Simulation summary

According to r²SCAN, hexagonal intermetallic SrMg5 (P6/mmm) has a cell volume per atom of 28 A^3/atom.

According to r²SCAN, orthorhombic HoAsSe (Pnma) has a cell volume per atom of 22 A^3/atom.

At the r²SCAN level, triclinic MnTe8S6O29(SO3) (P1) shows a cell volume per atom of 15 A^3/atom.

According to r2SCANh, orthorhombic lanthanum ferrite has a cell volume per atom of 12 A^3/atom. In experiments on LaFeO3 (Pnma), the volume is 12.14 Å³/atom (275 K, diffraction).

According to r2SCAN+rVV10, melilite-type Ba2MgGe2O7 has a cell volume per atom of 16 A^3/atom.

At the r²SCAN level, orthorhombic intermetallic Nb13W3 (Amm2) shows a cell volume per atom of 18 A^3/atom.

According to r²SCAN, CaHfSi2O7 (C2) has a cell volume per atom of 12 A^3/atom.

At the HSE06 level, trigonal ordered Mg0.5Cd0.5Se0.5S0.5 (P3m1) shows a cell volume per atom of 26 A^3/atom.

At the r2SCAN+rVV10 level, tetragonal BaMg4Ge3 (barium magnesium germanide) (P4/mmm) shows a cell volume per atom of 23 A^3/atom.

At the r2SCAN+rVV10 level, super-Cmcm indium antimonide shows a cell volume per atom of 28 A^3/atom. In experiments on InSb (F-43m), the volume is 34.12 Å³/atom (diffraction).

According to r²SCAN, orthorhombic TmPd2Si (thulium palladium silicide) (Pnma) has a cell volume per atom of 17 A^3/atom.

At the r²SCAN level, monoclinic ordered ZnGeAs0.5P1.5 (C2) shows a cell volume per atom of 21 A^3/atom.

At the r²SCAN level, NaCl-type scandium monocarbide shows a cell volume per atom of 13 A^3/atom.

According to r2SCAN+rVV10, BaCaBi3 (Pnna) has a cell volume per atom of 35 A^3/atom.

At the r2SCAN+rVV10 level, monoclinic CdAsP (C2) shows a cell volume per atom of 23 A^3/atom.

At the HSE06 level, cubic radium fluoride (Fm-3m) shows a cell volume per atom of 22 A^3/atom. When it is measured, the volume is 21.52 Å³/atom (diffraction).

At the r²SCAN level, GaSe (Pnnm) shows a cell volume per atom of 26 A^3/atom. As measured, GaSe (P63/mmc) has a volume of 24.24 Å³/atom (diffraction).

At the r2SCAN+rVV10 level, tetragonal PbTe2 (lead telluride) (I4/mcm) shows a cell volume per atom of 33 A^3/atom.

According to r²SCAN, ScZn15Ge16P32 (I-4) has a cell volume per atom of 20 A^3/atom.

According to r²SCAN, rhombohedral intermetallic Co3In2 (R-3m) has a cell volume per atom of 15 A^3/atom.

At the r2SCAN+U+rVV10 level, orthorhombic La4NiO8 (lanthanum nickel oxide) (Cmmm) shows a cell volume per atom of 14 A^3/atom.

At the r²SCAN level, monoclinic K2GeTe4 (P21/c) shows a cell volume per atom of 38 A^3/atom. In experiments on it, the volume is 37.42 Å³/atom (diffraction).

According to r2SCAN+rVV10, rhombohedral K3Cu3As2 (potassium copper arsenide) (R-3m) has a cell volume per atom of 24 A^3/atom.

At the r²SCAN level, orthorhombic ScZr2Sb (scandium zirconium antimonide) (Cmcm) shows a cell volume per atom of 24 A^3/atom.